DFT results

Within LAK, VAlSe3 (R32, #155) is found to have an electronic DOS in a window of about ±0.2 eV centered on the Fermi energy of 0.306 states/eV per atom, a DOS spin polarization near EF of 98.40 % and a highest spin magnetic moment among all atomic sites of 1.970 Bohr magnetons.
Within r2SCAN, GeCSi6 (Pm, #6) (-3% equibiaxial strain in (001)) is found to have an electronic DOS in a window of about ±0.2 eV centered on the Fermi energy of 0.127 states/eV per atom.
Within LAK, Hf6BSn2 (P-62m, #189) (using the Ti6BSn2 cell parameters) is found to have an electronic DOS in a window of about ±0.2 eV centered on the Fermi energy of 0.360 states/eV per atom.
Ba4BiSb (I4mm, #107) was studied in PBE, where its electronic DOS in a window of about ±0.2 eV centered on the Fermi energy equals 0.628 states/eV per atom.
Ag2Cl3 (R-3c) (on the lattice of Ag2Br3) was studied in PBE, where its electronic DOS in a window of about ±0.2 eV centered on the Fermi energy equals 1.252 states/eV per atom.
B2 RhAl (Pm-3m) (at 3 GPa) was studied in PBEsol, where its electronic DOS in a window of about ±0.2 eV centered on the Fermi energy equals 0.266 states/eV per atom and its mean Fermi speed equals 5.756 10⁵ m/s.
Within PBEsol, FeMoSi2 (P2_1, #4) is found to have an electronic DOS in a window of about ±0.2 eV centered on the Fermi energy of 0.781 states/eV per atom, a DOS spin polarization near EF of 3.54 % and a highest spin magnetic moment among all atomic sites of 0.268 Bohr magnetons.
Within PBEsol, hafnium mononitride (P6_3/mmc, #194) is found to have an electronic DOS in a window of about ±0.2 eV centered on the Fermi energy of 0.261 states/eV per atom, a shear modulus (VRH average) of 178.1 GPa, a polycrystalline Young's modulus (Hill) of 440.7 GPa, an energy difference ΔE vs. the rock salt (B1) structure of 23.35 meV per atom, a Poisson's ratio (Voigt–Reuss–Hill average) of 0.237 and an aggregate compressional wave velocity VP of 6.078 km s⁻¹. In the lab, HfN (Fm-3m) shows a Poisson's ratio of 0.28 (sound velocity). In the lab, HfN (NaCl type, Fm-3m) shows a Young's modulus of 464 GPa. In the lab, HfN (cubic, Fm-3m) shows a shear modulus of 202 GPa.
Within LDA, ZrTi2N3 (P-3m1, #164) is found to have an electronic DOS in a window of about ±0.2 eV centered on the Fermi energy of 0.345 states/eV per atom.
Within PBE, BaCoFeAs2 (I-4m2, #119) (+2% equibiaxial strain in (001)) is found to have an electronic DOS in a window of about ±0.2 eV centered on the Fermi energy of 0.631 states/eV per atom, an energy relative to the unstrained structure of 6.621 meV per atom and an avg. in-plane stress (+ = tension) of 2.707 GPa.
Hf5CN4 (I4/m, #87) was studied in LDA, where its electronic DOS in a window of about ±0.2 eV centered on the Fermi energy equals 0.252 states/eV per atom.
Within WC, RuCoSi4 (P4/mmm, #123) is found to have an electronic DOS in a window of about ±0.2 eV centered on the Fermi energy of 0.414 states/eV per atom.